Computed values

Crystal, Symmetry, Case, Theory, Remark, Result, measured
trigonal CaZn3S4, P3m1, -, PET-OMAD-S (machine-learned potential), -, formation energy -1.0 eV atom⁻¹, -
trigonal GeSSe, P3m1, -, r2SCAN+rVV10, -, Hill-averaged shear modulus GH 24.58 GPa; aggregate Young's modulus Y (VRH) 61.27 GPa; c11 150.7 GPa; c12 43.17 GPa; c13 11.74 GPa, -
Zn2SSe, P3m1, -, GW (G0W0@PBE), -, calculated VBM–CBM gap 2.4 eV, -
TaCu, P-6m2, -, PBE, -, density of states within about 0.2 eV of the Fermi energy 0.652 states/eV per atom; mean Fermi velocity ⟨vF⟩ 4.723 10⁵ m/s, -
CuGaW2O8, C2/c, +1% biaxial strain in the (100) plane, r2SCAN, -, volume per atom 11 Å³ per atom, -
trigonal SnGe3, P-3m1, "+1.6% (0001) biaxial strain, out-of-plane dimension fixed", LDA, without LO-TO splitting, maximum zone-center phonon frequency (no LO-TO splitting) 270 cm⁻¹, -
cubic SRO, Pm-3m, -, PBEsol, not the ground state, density of states within about 0.2 eV of the Fermi energy 0.557 states/eV per atom; near-EF spin polarization 6.96 %; maximum local spin moment 1.067 μB, "SrRuO3 (Pnma): ordered moment 1.4 μB (for Ru, neutron powder diffraction)"
Al3P2As, Imm2, -, LDA, -, longest P–X distance (X = first-shell neighbor) 2.367 Å, -
Sr6CN2Te, P4/mmm, -, HSE06, -, calculated VBM–CBM gap 0.6 eV, -
SbB5N6, P3m1, -, PBE, -, volume per atom 7 Å³ per atom, -
cubic Li2AuAs, Fm-3m, -, PW91, -, lowest optical-branch frequency at the BZ center (negative for an imaginary mode) 77.49 cm⁻¹, -
HfSiO4, R-3m, -, r2SCAN, -, volume per atom 9 Å³ per atom, HfSiO4 (I41/amd): volume 10.73 Å³/atom (diffraction)
tetragonal NiCuAl, I4mm, -, PBE, -, volume per atom 12 Å³ per atom, -
AlN, P-6m2, -, PET-OMat-S (machine-learned potential), -, volume per atom 9 Å³ per atom, AlN (P63mc): volume 10.43 Å³/atom (diffraction)
monoclinic CaMgZn4As4, P2/m, -1.2% equibiaxial strain in (001), PBEsol, -, volume per atom 19 Å³ per atom, -
orthorhombic Sn2HfTiO6, Amm2, -, MACE-MPA-0 (machine-learned potential), -, volume per atom 14 Å³ per atom, -